{"formula": "(11-20)-oriented SrBiSbO6 surface", "sg": "P312, trigonal", "case": "5.4 Å film", "xc": "PBE+D3(BJ)", "calculated electronic band gap [eV]": 1.3}
{"formula": "MgCu2O3", "sg": "Pmmn", "xc": "revPBE+D3(BJ)", "remark": "doubtful: it includes the strain energy of another functional's geometry", "formation energy from the elements [eV atom⁻¹]": -1.2}
{"formula": "Ti2NbN3", "sg": "I4/mmm, tetragonal", "xc": "PET-OMat-S (machine-learned potential)", "VRH shear modulus G [GPa]": 134.2, "modulus of elasticity (Hill average) [GPa]": 345.8, "C11 [GPa]": 446.0, "C12 [GPa]": 227.9, "C13 [GPa]": 139.8, "C33 [GPa]": 549.9}
{"formula": "(110)-oriented RbInS2 surface", "sg": "I-42d, tetragonal", "case": "5.2 Å film", "xc": "vdW-DF-C09", "VBM depth below vacuum [eV]": 4.7}
{"formula": "Mg3CdZn2Se6", "sg": "P3m1, trigonal", "case": "neutral Mg-on-Zn antisite defect (MgZn) (site 2 of 2), 36-atom cell", "xc": "HSE06@PBE", "calculated widest band gap in the vicinity of the Fermi level [eV]": 2.266, "calculated HOMO-LUMO energy gap ΔEHL [eV]": 2.266}
{"formula": "(111)-oriented L12 MnNi3 surface", "sg": "Pm-3m, cubic", "case": "8.1 Å film", "xc": "GGA-PBEsol", "surface energy per unit area [J/m^2]": 2.4}
{"formula": "(001)-oriented fcc elemental silver surface", "case": "4.0 Å film", "xc": "GGA-PBE", "electron work function [eV]": 4.3, "experiment": "work function = 4.64 eV (fcc, single crystal, (001) face)"}
{"formula": "K2ReI4Cl2", "sg": "I4/mmm", "xc": "HSE", "calculated electronic band gap [eV]": 2.0}
{"formula": "(10-10)-oriented wurtzite cadmium(II) telluride surface", "case": "8.1 Å film", "xc": "HSE06@PBE", "calculated lowest direct bandgap [eV]": 2.002, "experiment": "CdTe (wurtzite, P63mc): band gap = 1.53 eV (nanostructure, micro-photoluminescence)"}
{"formula": "Ge2SSe", "case": "Sb substituting for S (site 1 of 2) in a sheet, 25% Sb", "xc": "GGA-PBE", "vertical distance between the top and bottom atoms [Å]": 3.194, "⟨dNN⟩ (dopant site, 3-fold coordination) [Å]": 2.830, "ΔA_atom/A_atom [%]": -1.698}
{"formula": "Zr2CSn MAX phase", "sg": "P63/mmc, hexagonal", "xc": "GGA-PBE", "D(E) averaged from about 0.4 eV below to about 0.4 eV above EF [states/eV per atom]": 0.396}
{"formula": "ordered W0.5Mo0.5Te2", "sg": "Pmmn, orthorhombic", "xc": "GGA-PBE", "remark": "doubtful: it includes the strain energy of another functional's geometry", "formation energy from the elements [eV atom⁻¹]": -0.2}
{"formula": "(110)-oriented YHg surface", "sg": "Pm-3m, cubic", "case": "10.4 Å film", "xc": "GGA-PBEsol", "remark": "doubtful", "D(E) averaged from about 0.2 eV below to about 0.2 eV above EF [states/eV per atom]": 1.262}
{"formula": "(100)-oriented W3Ge2Si4 surface", "sg": "Fmm2, orthorhombic", "case": "6.9 Å film", "xc": "GGA-PBE", "D(E) averaged from about 0.2 eV below to about 0.2 eV above EF [states/eV per atom]": 0.621}
{"formula": "CuFeSe2", "sg": "P3m1", "case": "(11-20) surface, 3.9 Å film", "xc": "GGA-PBE", "remark": "doubtful", "mean nearest-neighbor separation [Å]": 2.337, "slab thickness between the outermost nuclei [Å]": 2.598, "shortest nearest-neighbor distance [Å]": 2.326}
{"formula": "scandium oxysulphide", "sg": "P63/mmc, hexagonal", "xc": "r²SCAN", "calculated widest band gap in the vicinity of the Fermi level [eV]": 2.417, "calculated HOMO-LUMO energy gap ΔEHL [eV]": 2.417}
{"formula": "SnGeO4", "sg": "Cmmm", "case": "(010) surface, 13.1 Å film", "xc": "GGA-PBEsol", "VBM depth below vacuum [eV]": 7.5}
{"formula": "HfZrCN", "sg": "R3m", "case": "Bi substituting for Zr, 14.3% Bi", "xc": "rev-vdW-DF2", "D(E) averaged from about 0.4 eV below to about 0.4 eV above EF [states/eV per atom]": 0.238}
{"formula": "Ba3Al2Si2", "case": "(010) film, about 10 Å thick", "xc": "r²SCAN", "electron work function [eV]": 2.8}
{"formula": "BaSrPb2S4O16", "sg": "Pm", "xc": "GGA-PBE", "calculated electronic band gap [eV]": 4.3}
{"formula": "ordered InBr0.5I0.5", "sg": "Amm2, orthorhombic", "case": "2D sheet, 1 layer", "xc": "rev-vdW-DF2", "mean nearest-neighbor separation [Å]": 3.114, "vertical distance between the top and bottom atoms [Å]": 3.548, "cell length a [Å]": 4.746}
{"formula": "ordered GaSb0.25As0.75", "sg": "P-43m, cubic", "xc": "PET-MAD-S 1.6 (machine-learned potential)", "VRH shear modulus G [GPa]": 38.05, "modulus of elasticity (Hill average) [GPa]": 94.00, "GaSb–GaAs mixing energy (F-43m endmembers as reference) [meV atom⁻¹]": 21.42, "Poisson's ratio (Hill)": 0.235, "empirically predicted hardness HV [GPa]": 5.745, "longitudinal sound speed in the polycrystalline material [km/s]": 4.535}
{"formula": "Al2Ga4Se3S3", "sg": "Cm, monoclinic", "xc": "PBE+D3(BJ)", "formation energy from the elements [eV atom⁻¹]": -0.7}
{"formula": "ordered W0.25Mo0.75Te2", "sg": "Pmm2, orthorhombic", "case": "I dopant on a Te site (ITe) (site 3 of 4), 1 in 16", "xc": "GGA-PBEsol", "remark": "doubtful: it includes the strain energy of another functional's geometry", "energy of substitution [eV]": 1.0}